According to PBE, Ti (space group Im-3m) has an atomic volume of 17.2 Å3/atom. In the lab, Ti (Im-3m) shows a volume of 17.68 Å³/atom (298 K, diffraction).

According to SevenNet-l3i5+D3(BJ) (machine-learned potential), ZrSi2N4 (space group Cc) has an atomic volume of 10.8 Å3/atom.